Simulation summary

Cd$_{2}$CaPSb (space group P3m1) / LDA (remark: doubtful: it includes the strain energy of another functional's geometry) / E$_{form}$: -0.50 eV/atom
ZnGeO2 (space group P4/nmm) / rev-vdW-DF2 (remark: doubtful) / harmonic average of the effective mass of holes over crystal directions: 0.930 m0
GeIn2Te4 (space group R-3m) / LDA (remark: without LO-TO splitting) / highest optical phonon frequency at Γ: 169 1/cm
Al$_{2}$LuBO$_{6}$ (space group R32) / PBEsol (remark: doubtful) / E$_{form}$: -2.70 eV/atom
GaN (gallium nitride) / HSEsol / calculated band-gap energy: 2.92 eV [observed: band gap 3.4 eV (wurtzite, optical)]
Pb$_{4}$SeS$_{3}$ (space group Pm$\bar{3}$m) / PBE (remark: without LO-TO splitting) / highest optical phonon frequency at Γ: 103 1/cm
Ga2NP (space group Cm), +2% uniaxial strain along [100] / PET-OMat-S (machine-learned potential) / strain energy: 3.292 meV/atom / σ$_{uniaxial}$ (tensile > 0): 3.231 GPa
Cd$_{2}$Pt$_{2}$VCr (space group R3m) / PBE (remark: not the ground state) / DOS within ~0.2 eV of E$_{F}$: 1.057 states/eV per atom / spin polarization near the Fermi level: 49.73 % / highest spin magnetic moment among all atomic sites: 3.508 μB